{"compound": "Cl3CuRb", "space_group": "No. 62", "method": "r²SCAN", "V/N [Å3/atom]": 25.5, "experimental value": "Cl3CuRb (Pbcn): volume 25.63 Å³/atom (diffraction)"}
{"compound": "AsMnTl", "space_group": "No. 129", "method": "r²SCAN", "largest atom-resolved magnetic moment [μB]": 3.89, "spontaneous magnetization [T]": 0.00, "absolute value of the spin polarization at EF [%]": 0.0, "energy gain of the FM state over the most stable alternative spin configuration [meV per magnetic atom]": -364}
{"compound": "CoLiO2", "space_group": "No. 33", "system": "transition: Néel", "method": "r2SCAN+U fit to orders", "mean-field Néel temperature T_N from energy mapping [K]": 570, "Weiss temperature θ from a fit to spin-configuration energies [K]": -650, "magnon band width W_mag (fit to spin configurations) [meV]": 73, "spin-wave speed c from a spin model fitted to the energies of magnetic orderings [km/s]": 24.7}
{"compound": "B2CrNi2Ti", "space_group": "No. 31", "method": "the learned potential PET-OMATPES, at its own relaxed structure and not DFT's", "MLIP-relaxed volume [Å3/atom]": 9.61, "MLIP formation energy of the MLIP-relaxed structure [eV atom⁻¹]": -0.516, "energy above hull after MLIP-only relaxation [meV/atom]": 106}
{"compound": "hcp In", "space_group": "No. 194", "system": "no spin", "method": "GGA-PBE", "V/N [Å3/atom]": 27.7, "experimental value": "In (I4/mmm): volume 26.14 Å³/atom (diffraction)"}
{"compound": "CoGe2Mg", "space_group": "No. 62", "method": "r²SCAN", "largest atom-resolved magnetic moment [μB]": 0.16, "spontaneous magnetization [T]": 0.02, "absolute value of the spin polarization at EF [%]": 13}
{"compound": "CdSe", "space_group": "No. 194", "method": "r2SCAN+rVV10", "calculated minimum direct band gap [eV]": 0.62, "experimental value": "CdSe (wurtzite, P63mc): band gap 1.75 eV (300 K)"}
{"compound": "PbRh", "space_group": "No. 194", "method": "r²SCAN", "magnetic moment per atom [μ_B/atom]": 0.00}